Calculated properties

| crystal | space group | system | experiment | theory | volume [Å³/atom] |
|---|---|---|---|---|---|
| CaZrIr6Si4 | P6/mmm, #191 | P = 3 GPa | - | PET-OMAD-S (machine-learned potential) | 15.5 |
| WMo3N4 | P2/m | - | - | PET-OMat-S (machine-learned potential) | 10.1 |
| Co4V2O9 | P-3c1, #165 | - | - | PBE+U | 10.3 |
| zinc-blende ZnSe | F-43m | +1.2% uniaxial strain along [110] | unstrained ZnSe (F-43m): volume 22.55 Å³/atom (diffraction) | Stillinger-Weber (force field) | 22.9 |